compound, symmetry, case, method, remark, result, experimental value
La3MoO6, R-3, -, r2SCAN+U, the magnetic order is undecided, net magnetization 0.0 μB per atom, -
PdS, P4₂/mmc, -, r2SCAN, -, bulk modulus B_0 111 GPa, -
InAuLi₂, F4̄3m, -, r2SCAN, -, average volume per atom 17 Å^3/atom, volume 16.90 Å³/atom (diffraction)
AlGa₂Te₃, C2/m, -, HSE06, -, net magnetization 0.0 μB per atom, -
PtCaGe, Pnma, anion: Ge, r2SCAN, -, hydrolysis reaction energy ΔE for GeH₄ generation -1.54 eV per H₂O, -
PdSe, P4₂/m, -, r2SCAN+rVV10, -, average volume per atom 20 Å^3/atom, "PdSe (P42/mbc): volume 19.50 Å³/atom (153 K, diffraction)"
chalcopyrite-type CuPN₂, -, -, r2SCAN, -, "lattice thermal conductivity along the most conductive direction at 300 K (BTE, r2SCAN) 16.97 W/(m K)", -
Al₄Ta₂Y, I4/mmm, -, r2SCAN with the coupling to phonons, -, electronic specific heat coefficient γ calculated with r2SCAN 7.90 mJ/(mol K²), -
half-Heusler ZnNiSb, -, "(100) surface plane, spin-paired calculation", PBEsol, -, surface energy σ 1.3 J m-2, -
Al₆MoTi, P4/mmm, -, r2SCAN with spin-orbit coupling, -, "E_inv (r2SCAN, negative for inverted bands) -1.97 eV", -
Ga₂CuAsSe₂, I4̄m2, -, DD-r2SCANH with spin-orbit coupling, -, calculated VBM–CBM gap 0.7 eV, -
Sr₂Si, Pnma, -, AMSET (on r2SCAN's bands), -, electron mobility (μ_e) in the PD 147.0 cm²/Vs; mobility μ_p of holes in the photodiode material 31.9 cm²/Vs, -
δ-GaSe, P63mc, -, HSE06, -, hole Fermi surface complexity factor (HSE06) 2.3; smallest principal hole effective mass (HSE06) 0.15 m0; largest principal hole effective mass (HSE06) 1.46 m0; minimum vertical separation between the two highest valence bands near the VBM (HSE06) 0.33 eV; assured N_v*K* for holes (HSE06) 2.3; assured DOS mass m_d* for holes from HSE06 0.66 m0, -
WThSi₂, Pnma, -, r2SCAN, -, bulk modulus B_0 155 GPa, -
Pb3TiO5, P21, -, HSE06, -, average volume per atom 19 Å^3/atom, -
spinel CdIn2O4, Fd-3m, -, HSE06, -, calculated smallest valence-to-conduction band separation at the same k-point 2.62 eV; calculated electronic band gap E_g with SOC included 2.54 eV; ρ_calc 6.95 g/cm³; E_compound − E_competing phases -37 meV atom⁻¹, "density 6.92 g/cm³ (spinel, powder)"
HgTeO₃, P1̄, -, DD-r2SCANH with spin-orbit coupling, -, DD-r2SCANH minimum direct gap minus fundamental gap 0.27 eV, -
ZnLa₆Si₂, Immm, -, revTPSS, -, ΔE_f -0.4 eV atom⁻¹, -
NiGeTeO6, P42nm, -, r2SCAN+U, -, shear modulus G 113 GPa; Young's modulus 287 GPa, -
EuLi₂GeS₄, I4̄2m, "temperature: 300, mass of: Eu, mass: 61.7", "Boltzmann equation in r2SCAN, with Eu's mass set to 61.7", -, "average phonon linewidth-to-frequency ratio at 300 K from the r2SCAN Boltzmann transport equation with the mass of one element modified 1.91 %; coherence fraction κ_C/(κ_P + κ_C) at 300 K from r2SCAN BTE calculations with one element's mass modified 4.79 %; 4-phonon to total scattering rate ratio τ_4ph⁻¹/τ_tot⁻¹ for heat-carrying modes with one element's mass rescaled (phonon BTE, r2SCAN, 300 K) 7.8 %; mean free path above which phonons carry half of the heat at 300 K (Boltzmann transport equation, r²SCAN, altered mass for one element) 17.0 nm", -
CdAg₂SiSe₂S₂, C2, -, vdW-DF-cx, -, ρ_calc 5.15 g/cm³; E_compound − E_competing phases 47 meV atom⁻¹, -
Zn₃Hf₂, Cmcm, (131) surface plane, r2SCAN, -, E_vac − E_F 4.2 eV, -
Tm2Cu2Hg, P4/mbm, -, r2SCAN, -, ρ_calc 11.28 g/cm³; E_compound − E_competing phases 14 meV atom⁻¹; DOS(E_F) 0.74 per eV per atom, -
CaBaGe, Pnma, -, TASK, -, calculated TASK band gap indirectness (E_dir − E_g) 0.00 eV, -
SnV4O12, C2, -, r2SCAN+rVV10, -, ρ_calc 3.49 g/cm³; E_compound − E_competing phases 57 meV atom⁻¹; cohesive energy E_c 5.73 eV atom⁻¹, -
SrNdPt4, F-43m, -, r2SCAN, -, average interband ε_2 from 800 to 2500 nm 33.1; average 700–1350 nm optical absorption per particle volume for a small spherical nanoparticle in water 4.5 μm² per μm³; average 400–700 nm optical absorption per particle volume for a small spherical nanoparticle in water 15.6 μm² per μm³, -
BaRh2Si9, C2/c, -, HSEsol, -, calculated smallest valence-to-conduction band separation at the same k-point 0.56 eV; ρ_calc 4.90 g/cm³; E_compound − E_competing phases -22 meV atom⁻¹, -
InSr₂Ge, P2₁/m, -, r2SCAN, -, "intermediate principal plasma energy normalized to the largest 0.72; solar absorptance of a flat surface 57 %; T_vis (daylight, 200 nm thick film) 0.00 %; localized surface plasmon resonance quality factor −ε_1/ε_2 at 555 nm 0.00; power reflection coefficient at 555 nm 45 %; ΔR between polarizations at 555 nm 27 points", -
Hf₄C₃, C2/m, spin-orbit: if heavy, "Eliashberg theory (on r2SCAN's linear response, with PBEsol's spin-orbit correction)", -, "isotropic Eliashberg T_c (r2SCAN, SOC-corrected where applicable) 0.0 K; anisotropic Migdal–Eliashberg critical temperature T_c (r²SCAN, SOC-corrected where applicable) 0.0 K; electron-phonon coupling constant 0.32; electron-phonon-coupling-weighted log-average phonon energy 30.2 meV; Sommerfeld coefficient γ (r2SCAN, SOC-corrected where applicable) 6.37 mJ/(mol K²); λ × mean-squared phonon energy from r2SCAN (SOC correction included, if any) 683 meV²", -
AuSmSb₂, P4/nmm, (111) surface plane, r2SCAN, -, surface energy σ 0.7 J m-2, -
Al₁₀MgGeN₁₂, P4̄2m, -, first-order quasi-harmonic phonons in HSE06 (with r2SCAN's k-mesh correction), -, quasi-harmonic atomic volume at 300 K (HSE06) 10.68 Å^3/atom; HSE06 share of the thermal expansion from γ > 0 modes offset by γ < 0 modes at 300 K 0.00 %, -
beta-MgMoO4, C2/m, "gap: G0W0, wavelength: 589, thickness: 500", r2SCAN, -, calculated Kane energy parameter of the lowest vertical band-to-band transition 0.00 eV, -